First-principles data

## V4ZnCu3O14 (P1)
r2SCAN+U results
average volume per atom: 13 Å³ per atom

## SrSb2 (C2/m)
r2SCAN+rVV10 results
average volume per atom: 34 Å³ per atom

## SnIr4Mg3 (Im-3m)
r2SCAN results
average volume per atom: 15 Å³ per atom

## Sc2NS (R-3m)
r2SCAN results
average volume per atom: 14 Å³ per atom

## Al9Co3Y2 (Cmcm)
r2SCAN results
average volume per atom: 16 Å³ per atom
measured: volume 15.83 Å³/atom (diffraction)

## RhTiGe (Pnma), without spin polarization
r2SCAN results
average volume per atom: 15 Å³ per atom

## V3HfO9 (Cc)
r2SCAN+U results
average volume per atom: 14 Å³ per atom

## SnZrTe (P4/nmm)
r2SCAN+rVV10 results
average volume per atom: 24 Å³ per atom

## CrVB4 (P6/mmm)
r2SCAN results
average volume per atom: 8 Å³ per atom

## IO3 (P-1)
r2SCAN+D4 results
average volume per atom: 14 Å³ per atom

## AuSeO3 (P-1)
r2SCAN+D4 results
average volume per atom: 16 Å³ per atom

## ZnLa2O4 (Cmce)
HSEsol results
average volume per atom: 14 Å³ per atom

## Cd3Th (P6_3/mmc)
r2SCAN results
average volume per atom: 25 Å³ per atom

## AuHf3N (Pm-3m)
r2SCAN+rVV10 results
average volume per atom: 17 Å³ per atom

## bixbyite In2O3 (Ia-3)
r2SCAN results
average volume per atom: 13 Å³ per atom
measured: volume 12.94 Å³/atom (diffraction)

## In4As3S (I-42m)
r2SCAN+rVV10 results
average volume per atom: 29 Å³ per atom

## BiAsO4 (I4_1/a)
PBE0 results
average volume per atom: 13 Å³ per atom
measured: volume 12.58 Å³/atom (diffraction)

## Ni2Zr4N (Fd-3m)
PBEsol results
average volume per atom: 16 Å³ per atom

## In8CdY7Te16 (R-3m)
HSEsol results
average volume per atom: 32 Å³ per atom

## InBiO2 (P6_3/mmc)
r2SCAN results
average volume per atom: 17 Å³ per atom

## TaTiKO5 (Pnma)
r2SCAN results
average volume per atom: 14 Å³ per atom

## Ir2Ti2Ca (I4/mmm)
r2SCAN+rVV10 results
average volume per atom: 19 Å³ per atom

## Y3WP4O16 (P1)
r2SCAN results
average volume per atom: 11 Å³ per atom

## Li2Se2 (P-1)
HSE06 results
average volume per atom: 21 Å³ per atom